Computed values

formula; system; method; volume [Å³ per atom]; observed
orthorhombic PdSi; (001) in-plane biaxial strain of -2%; GGA-PBEsol; 14; unstrained PdSi (Pnma): volume = 14.65 Å³/atom (diffraction)